- rhombohedral Al1 B1 N2 (R3m): PET-MAD-S 1.6 (machine-learned potential) volume 8.2 Å³ per atom
- tetragonal Fe1 Mn1 Ni1 Pd1 (P4mm): PBEsol volume 12.5 Å³ per atom
- MgNiO2 (R-3m): PET-OMat-S (machine-learned potential) volume 9.5 Å³ per atom
- cubic Ni3 Tc1 (Pm3̄m): PBEsol volume 11.3 Å³ per atom
- rhombohedral dicalcium nitride (R3̄m): CHGNet 0.3.0 (machine-learned potential) (remark: doubtful: it relaxed to a cell whose proportions differ from the given one's by over 8%) volume 26.9 Å³ per atom [expt.: volume 24.02 Å³/atom (298 K, diffraction)]
- tetragonal B1 Cu2 Ga1 Se4 (I4̄): LDA volume 18.5 Å³ per atom
- tetragonal Lu1 Ni4 P2 (P4₂/mnm): PBEsol volume 12.2 Å³ per atom
- In2SeS (R3m): MACE-MPA-0+D3(BJ) (machine-learned potential) volume 28.7 Å³ per atom
- tetragonal N2 Nb1 Ti1 (P4/mmm): r2SCAN volume 10.2 Å³ per atom
- BiSbSeTe2 (R3m): PBE+D3(BJ) volume 30.6 Å³ per atom
- trigonal Ba3 Nb1 O9 Sr1 Ta1 (P3m1): MACE-MPA-0+D3(BJ) (machine-learned potential) volume 15.8 Å³ per atom
- FeBiI (Pmn21): PET-OMat-S (machine-learned potential) volume 24.6 Å³ per atom
- β-yttrium disilicate: SevenNet-0 (machine-learned potential) volume 13.4 Å³ per atom [expt.: volume 12.92 Å³/atom (280 K, diffraction)]
- orthorhombic Al4 As4 Ga2 P1 Sb1 (C222): MACE-MPA-0 (machine-learned potential) volume 23.9 Å³ per atom
- cubic Cd1 Ga1 Pt1 (F4̄3m): PBEsol volume 19.4 Å³ per atom
- monoclinic Mo2 S6 Zr1 (Cm): PBE+D3(BJ) volume 18.3 Å³ per atom
- InTe (R3m): PBE+D3(BJ) volume 35.2 Å³ per atom [expt.: InTe (Fm-3m): volume 29.22 Å³/atom (diffraction)]
- tetragonal ordered Al₀.₅Ga₀.₅N (P4/mmm): CHGNet 0.3.0 (machine-learned potential) volume 9.2 Å³ per atom
- CoAu (P4/mmm): PBE volume 14.6 Å³ per atom
- hexagonal Ag1 Zn2 (P6₃/mmc): PBEsol volume 14.7 Å³ per atom
- monoclinic ordered Sn₀.₅Ge₀.₅Se₀.₂₅Te₀.₇₅ (Pm): rev-vdW-DF2 volume 29.1 Å³ per atom
- rock salt yttrium nitride (Fm3̄m): PBE volume 14.8 Å³ per atom [expt.: volume 14.65 Å³/atom (diffraction)]
- cubic ordered Rb₂Se₀.₂₅S₀.₇₅ (Pm3̄m): PBE volume 41.1 Å³ per atom
- delafossite copper indium oxide (R3̄m): PBEsol volume 13.6 Å³ per atom [expt.: volume 13.60 Å³/atom (diffraction)]
- Fe3Cu (Pm-3m): EAM (force field) volume 12.0 Å³ per atom
- MnFeNi2 (Pmmm): PBEsol (remark: not the ground state) volume 10.6 Å³ per atom
- monoclinic Al1 Mg1 O5 P1 (P2₁/c): r2SCAN volume 12.4 Å³ per atom
- diamond cubic silicon (Fd3̄m): GFN1-xTB (tight binding) volume 22.0 Å³ per atom [expt.: volume 20.02 Å³/atom (300 K, diffraction)]
- tetragonal Cl6 Cs2 Pb1 Sn1 (P4/mmm): PBE volume 37.2 Å³ per atom
- monoclinic Nb1 O8 Ti3 (C2/m): PBEsol volume 10.7 Å³ per atom
- beta-tungsten diphosphide: PET-OMat-S (machine-learned potential) volume 14.9 Å³ per atom [expt.: volume 14.64 Å³/atom (diffraction)]
- SiC3 (Cc): PBE volume 7.5 Å³ per atom